Simulation summary

sX-LDA gives tetragonal ScPt₂Zn (P4/mmm, #123) a theoretical energy gap of 0.00 eV. EV93 predicts that tetragonal InMn₂Rh₃ (P4/mmm, #123) (-0.8% uniaxial strain along [001]) has a density of electronic states g(E) within roughly 0.2 eV on either side of the Fermi level of 0.642 states/eV per atom, a spin polarization ratio near the Fermi energy of 70.88 % and a largest local magnetic moment (spin contribution) of 3.537 μ_B. PET-OMat-S (machine-learned potential) gives PtAl4Sn (P4/mmm) a volume per atom of 20.2 Å³/atom. r2SCAN predicts that six-layer hexagonal barium ruthenium trioxide has a unit-cell parameter a of 5.720 angstrom, a unit cell dimension c of 14.01 angstrom, a ρ of 7.189 g/cm^3 and a mean nearest-neighbor separation of 2.165 angstrom. As measured, it has a = 5.713, c = 14.05 Å (6H perovskite). HSE06 gives monoclinic Mg₂ZnCdSeTe₃ (Pm, #6) an effective mass of electrons of 0.16 m₀. r2SCAN+rVV10 gives rhombohedral YPt₂NiGa₄ (R3̄m, #166) a formation energy of -0.69 eV per atom. MACE-MPA-0 (machine-learned potential) predicts that Ni3Fe4 (I4/mmm) has an elastic constant C44 of 122.0 GPa and a Poisson's ratio νH in the Hill approximation of 0.371. SevenNet-0 (machine-learned potential) predicts that trigonal CuGeF₆ (P3̄, #147) has a formation energy of -1.88 eV per atom. PET-OMat-S (machine-learned potential) predicts that rhombohedral Sc₃VRu₄ (R3̄m, #166) has a bulk modulus of 159 GPa. r2SCAN predicts that chalcopyrite ZnGeP2 (I-42d) has a volume per atom of 19.9 Å³/atom. Experimentally, ZnGeP2 (I-42d) has a volume of 20.05 Å³/atom (diffraction). HSE06 predicts that Ga4N2PAs (P3m1) (P3m1 order with 10% unlike pairs) (remark: doubtful: it includes the strain energy of another functional's geometry) has a formation energy of -0.21 eV per atom. DD-RSH-CAM gives monoclinic Cd₄GeSiO₈ (P2/m, #10) (on the lattice of Cd4SnSiO8) a theoretical direct band gap of 2.707 eV. AM05 predicts that tetragonal B₇N₂P₅ (I4̄m2, #119) has a harmonic mean of the directional hole effective masses of 0.309 m₀. PET-OMat-S (machine-learned potential) predicts that AgAl3Bi2Se2 (P-4m2) (at 2 GPa) has a volume per atom of 28.2 Å³/atom. PBEsol gives rhombohedral sodium trifluorozincate (R3c, #161) a bulk modulus of 79 GPa. In the lab, NaZnF3 (Pnma) shows a bulk modulus of 64.98 GPa (powder, synchrotron X-ray diffraction in a diamond anvil cell). HSE06 predicts that trigonal Fe₂In₃ (P3̄m1, #164) (-1% biaxial strain in the (0001) plane) has a net spin moment of 1.01 μB per atom. SevenNet-l3i5 (machine-learned potential) gives cubic LiFe₃C (Pm3̄m, #221) (remark: without LO-TO splitting) a highest-frequency Γ mode without LO–TO splitting of 632 cm-1. r2SCAN+D3(BJ) predicts that monoclinic SnTeS₄ (P2/m, #10) has a volume per atom of 23.8 Å³/atom. CHGNet 0.3.0+D3(BJ) (machine-learned potential) gives rhombohedral VS₂H (R3m, #160) (+3% uniaxial strain along [1-100], other dimensions held) (remark: doubtful: it relaxed to a cell whose proportions differ from the given one's by over 8%) an elastic strain energy of 7.889 meV per atom and a longitudinal stress in uniaxial tension (+) or compression (−) of 6.431 GPa. LDA predicts that tetragonal Nb₅MoCo₄ (P4/mmm, #123) (-0.5% biaxial strain in the (001) plane) has a density of electronic states g(E) within roughly 0.2 eV on either side of the Fermi level of 1.143 states/eV per atom. PBEsol predicts that trigonal lithium rubidium molybdate (P31c, #159) (+1% biaxial strain in the (0001) plane, other dimensions held) (remark: doubtful) has a harmonic mean of the directional hole effective masses of 3.762 m₀. HSE06 predicts that orthorhombic TiRu₆Si₅ (Cmmm, #65) (-0.5% uniaxial strain along [010]) has a volume per atom of 12.4 Å³/atom. rev-vdW-DF2 predicts that cubic barium vanadium trisulfide (Pm3̄m, #221) (at 2 GPa) (remark: doubtful) has a net spin moment of 0.06 μB per atom. HSE06+BSE gives hexagonal CsSrCO₃F (P6̄m2, #187) a lowest direct exciton binding energy of 1.904 eV and a refractive index at 589 nm including excitonic effects of 1.690. LDA predicts that tetragonal CaCoNiSi₂ (I4̄m2, #119) (on the lattice of CaCoNiGe2) has a net spin moment of 0.00 μB per atom. r2SCAN+SOC gives CeAg3Bi2 (P-3m1) a net spin moment of 0.17 μB per atom. rSCAN predicts that tetragonal ordered AlAs₀.₇₅Sb₀.₂₅ (P4̄m2, #115) has a formation energy of -0.53 eV per atom. PBEsol gives tetragonal Zn₇InN₂ (P4/mmm, #123) a volume per atom of 14.1 Å³/atom. r2SCAN gives CaLaIn4 (F-43m) a formation energy of -0.53 eV per atom. r2SCAN gives monoclinic Pt₂PdNi₄ (C2/m, #12) (spins ferromagnetic) a net spin moment of 0.60 μB per atom. PET-OMat-S (machine-learned potential) gives monoclinic AgCu₂Ru₅ (Cm, #8) a bulk modulus of 199 GPa. SCAN predicts that CdGa2 (I4/mmm) (on the lattice of InGa2) has a density of electronic states g(E) within roughly 0.2 eV on either side of the Fermi level of 0.394 states/eV per atom and an average vF of 12.00 10⁵ m/s.